* Pt5AgZn6 (space group Cmmm, #65): r2SCAN σ_abs/V for a small spherical nanoparticle in water at λ = 400–700 nm 22 μm²/μm³, σ_abs/V for a small spherical nanoparticle in water at λ = 700–1350 nm 5.0 μm²/μm³
* SrAu2Sb2 (space group P2_1/m, #11): r²SCAN+rVV10 electronic DOS at the Fermi energy 0.26 per eV per atom
* V4SiSb2 (space group I4/mcm, #140): r2SCAN (remark: With all its spins parallel, the crystal lies 89 meV per spin above this order in r2SCAN, which is far less than in the model. So its spins don't follow the model, and none of these values can be relied on) average spin moment per V atom including induced moments 1.59 μ_B
* Mg2Ta2FeCoIr2 (space group P-4m2, #115): r2SCAN average volume per atom 14.7 Å3/atom
* P2Br4 (space group P-1): r²SCAN+rVV10 conduction-band effective mass 1.20 m_e
* AgRh2F12 (space group P-1, #2): r²SCAN+rVV10 bulk modulus K 24 GPa
* BaEuGa4O8 (space group Imm2, #44): r2SCAN avg. Bader vol. (Ba) 25.5 Å^3, avg. Bader vol. (Eu) 17.8 Å^3, avg. Bader vol. (Ga) 9.0 Å^3, avg. Bader vol. (O) 15.6 Å^3
* VRh2Pt (space group Amm2, #38): r2SCAN absorptive part of the interband relative permittivity at 3 eV 25, absorptive part of the interband relative permittivity at 5 eV 7.4
* Cu8Zn2Ga (space group C2/m, #12): r2SCAN C46 1.8 GPa
* Tl3HoSc2Te6 (space group C2/m, #12): r²SCAN+rVV10 electron density-of-states effective mass 3.9 m_e, CB effective density of states at room temperature 1.9e+20 per cm³, energy offset of the second conduction band from the first 0.04 eV, m_h* 0.20 m_e, m_dh* 0.21 m_e, effective density of states at the valence band edge at room temperature 2.4e+18 per cm³
* langasite-type Ba3Zn3(TeO6)(PO4)2: r²SCAN shifted to the HSE06 gap long-wavelength refractive index 1.74, electronic dielectric constant 3.03, optical constant n at 589 nm 1.76, zero-frequency electronic birefringence Δn(0) 0.008, 589 nm birefringence 0.008, Abbe coefficient 56
* BaMgSn (space group Pnma, #62): r²SCAN shifted to the HSE06 gap+SOC calculated absorption onset energy minus bandgap 0.14 eV, direct optical absorption onset E_onset at 10 μm⁻¹ 1.05 eV, α_direct at λ = 589 nm 59 per μm, ideal PCE at 0.5 μm absorber thickness (direct transitions only) 0.2 %
* Y4CoSe3 (space group P2/c): r²SCAN shifted to the HSE06 gap long-wavelength refractive index 4.02, electronic dielectric constant 16.1, optical constant n at 589 nm 3.08, zero-frequency electronic birefringence Δn(0) 0.339, 589 nm birefringence 0.833, direct optical absorption onset E_onset at 1 μm⁻¹ 0.64 eV
* Ho2Ni12P7 (space group P-6): r2SCAN avg. Bader vol. (Ho) 14.0 Å^3, avg. Bader vol. (Ni) 10.5 Å^3, avg. Bader vol. (P) 14.3 Å^3
* Ir2TaIn (space group P4/mmm, #123): r2SCAN In NQCC (absolute value) 51.2 MHz, highest-frequency In NQR line 8.54 MHz
* Y2CrO6 (space group C2/c, #15): r2SCAN per-atom electron population of the occupied Y(4d) states 1.1, DOS-weighted average of E − E_VBM over occupied Y 4d states -2.16 eV, per-atom electron population of the occupied Cr(3d) states 3.9, DOS-weighted average of E − E_VBM over occupied Cr 3d states -4.61 eV, per-atom electron population of the occupied O(2p) states 4.8, DOS-weighted average of E − E_VBM over occupied O 2p states -2.35 eV
* RbLi2ScSb2 (space group P-3m1, #164): r²SCAN+rVV10 calculated direct gap E_g,dir with spin-orbit coupling included 0.53 eV
* BaAl2Te4 (space group I4/m, #87): r²SCAN+rVV10 average volume per atom 34.5 Å3/atom [experiment: BaAl2Te4 (P4/nbm): volume 34.77 Å³/atom (diffraction)]
* La2Cu5Au5 (space group Pmmm): r2SCAN interband ε_2 averaged over 800–2500 nm 34
* LaRu3Ga2 (space group P6/mmm, #191): r2SCAN electric field gradient V_zz at La 0.69 ×10²¹ V/m², η_Q(La) 0.00, La NQCC (absolute value) 3.42 MHz, highest-frequency La NQR line 0.733 MHz, electric field gradient V_zz at Ru -6.77 ×10²¹ V/m², η_Q(Ru) 0.07
* Pd8PtIn2 (space group C2/m, #12): r2SCAN per-atom electron population of the occupied Pd(4d) states 9.3, band center ε_4d − E_F of occupied Pd states -2.53 eV, per-atom electron population of the occupied Pt(5d) states 9.0, band center ε_5d − E_F of occupied Pt states -2.64 eV, per-atom electron population of the occupied In(5s) states 1.0, band center ε_5s − E_F of occupied In states -6.42 eV
* Na2Ti(PO4)2 (space group P-3, #147): HSE06 calculated band-gap energy 4.65 eV
* CoZr3S6 (space group R-3, #148): r2SCAN PDOS(E_F) of cobalt 3d orbitals per eV per atom of Co 0.34, PDOS(E_F) of zirconium 4d orbitals per eV per atom of Zr 0.75, PDOS(E_F) of sulfur 3p orbitals per eV per atom of S 0.096
* MnCo2NiGa4 (space group R-3m, #166): r2SCAN average Mn Bader charge 0.40 e, average Co Bader charge -0.35 e, average Ni Bader charge -0.36 e, average Ga Bader charge 0.17 e
* Sc3Hf3TaN8 (space group R-3m, #166): r2SCAN lightness (L*) 39, redness (a*) -3, CIE b* -27, C* (CIELAB color) 28
* Ni3Cu (space group Pmm2, #25): r2SCAN (remark: metallic, and in good metals electrons carry most of the heat) Pugh's ratio B/G 2.55, compressional wave velocity 5.75 km/s, v_t 2.92 km/s, Debye sound velocity v_D 3.27 km/s, Debye temperature T_D 441 K, minimum lattice contribution to the thermal conductivity 1.3 W/mK
* C7H4O3Pb (space group P2_1/c, #14): HSE06 calculated minimum direct energy gap 3.68 eV, calculated SOC-corrected band gap 3.55 eV, calculated direct gap E_g,dir with spin-orbit coupling included 3.63 eV
* BiCuZrS4 (space group Imma, #74): r2SCAN C44 36.6 GPa, C55 38.2 GPa, C66 25.0 GPa
* C14 TbMg2: r2SCAN absorptive part of the interband relative permittivity at 0.5 eV 106, absorptive part of the interband relative permittivity at 0.75 eV 59, absorptive part of the interband relative permittivity at 1 eV 34, absorptive part of the interband relative permittivity at 1.25 eV 20, absorptive part of the interband relative permittivity at 1.5 eV 12, absorptive part of the interband relative permittivity at 2 eV 10
* CaYAu2In4 (space group Amm2): r2SCAN bulk modulus K 75 GPa
* La2TiRh4Ge3 (space group P-4m2): r2SCAN formation energy -0.95 eV/atom
* BaSr2Ga2Sn2 (space group Immm): r2SCAN electronic DOS at the Fermi energy 0.28 per eV per atom